CsH3PO3F (P21/c): theory against experiment

Volume
- calculated, r²SCAN+rVV10: 13.34 Å³/atom
- experiment: 13.86 Å³/atom (diffraction)